Simulation summary

In1 Ir1 Rh6 (P4/mmm), +1.5% uniaxial strain parallel to [001] by DFT-HSE06 -> density of electronic states g(E) within roughly 0.2 eV on either side of the Fermi level 0.582 states/eV per atom
ordered Sr2InAu3Sn1.5Ge2.5 (Fmm2) by DFT-HSE06 -> calculated energy gap 0.00 eV
ZrNi2Cu3 (P6/mmm) by DFT-PBEsol -> formation energy -0.19 eV/atom
Al3 La2 Zn5 (P-4m2) by optB88-vdW (remark: doubtful) -> density of electronic states g(E) within roughly 0.2 eV on either side of the Fermi level 0.400 states/eV per atom
S1 Sb1 Y1 (P4/nmm) by rev-vdW-DF2 -> average volume per atom 24.1 A^3/atom
Hg1 S4 Sn1 Tl2 (C2) by DFT-HSE06 -> calculated minimum vertical band gap 2.318 eV, hole effective mass mh* harmonically averaged over directions 0.617 m_0
Be1 Cd3 Se2 Te2 (Pmm2) by SG4 -> average volume per atom 27.8 A^3/atom
C10H7F2N3O (P-1) by rVV10 -> average volume per atom 9.9 A^3/atom [observed: volume 10.66 Å³/atom (294 K, diffraction)]
B20 RuGe, uniaxial strain ∥ [001]: +1.5%, transverse dimensions constant by DFT-r2SCAN (remark: doubtful: the gap is so narrow that the bands may be crossed or inverted) -> calculated energy gap 0.12 eV [observed: unstrained RuGe (B20 cubic, P213): band gap 0.15 eV (ceramic, electrical resistivity)]
As2 B3 Ga1 N1 P1 (Cm) by GFN1-xTB (tight binding) -> wavenumber of the lowest-lying optical phonon at the Brillouin zone centre (negative if imaginary) 127.8 cm^-1
ordered Ga0.25Al0.75P0.5Sb0.5 (Amm2) by r²SCAN+D3(BJ) (remark: doubtful) -> effective mass of electrons 0.19 m_0
Ge4 Ni3 Pt1 Rh4 (P-43m), at a pressure of 12 GPa by DFT-r2SCAN -> average volume per atom 14.0 A^3/atom
HfTi3Si4 (Pmmm) by rev-vdW-DF2 -> density of electronic states g(E) within roughly 0.2 eV on either side of the Fermi level 0.565 states/eV per atom
PdSi (Pm-3m), at 3 GPa by DFT-HSE06 -> calculated energy gap 0.00 eV [observed: PdSi (B31, Pnma) at ambient pressure: band gap 0 eV (a metal, no gap)]
Br3 K1 Yb1 (Pm-3m) by r²SCAN+SOC -> average volume per atom 35.1 A^3/atom
C14H8S6 (P21/c), at 3 GPa by DD-RSH-CAM -> calculated energy gap 1.98 eV